rVV10 gives CoC4N2H8O4 in C2/m a mean atomic volume of 9 Å3/atom. In the lab, it shows a volume of 8.70 Å³/atom (120 K, diffraction).

r²SCAN gives La2GaAl5 in Amm2 a mean atomic volume of 22 Å3/atom.

PBEsol predicts that HfTa3 in P4/mmm has a mean atomic volume of 18 Å3/atom.

PBEsol predicts that Cd3Zn3S2Te3Se in Pm has a mean atomic volume of 27 Å3/atom.

rev-vdW-DF2 gives In2HfSe3 in P21/m a mean atomic volume of 27 Å3/atom.

PBEsol gives HfAuAl in P6_3/mmc a mean atomic volume of 18 Å3/atom.

r²SCAN gives CdSiP2 in I-42d a mean atomic volume of 21 Å3/atom.

mBEEF gives PoGa2Se4 in I4/m a mean atomic volume of 29 Å3/atom.

r²SCAN predicts that In3Ga2PAs4 in Cm has a mean atomic volume of 26 Å3/atom.

PBEsol predicts that Fe8Co4SiGe3 in P-43m has a mean atomic volume of 11 Å3/atom.

SevenNet-0+D3(BJ) (machine-learned potential) gives W3S4Te2 in Cm a mean atomic volume of 20 Å3/atom.

PBEsol gives Ti2Si in I4/mcm a mean atomic volume of 15 Å3/atom.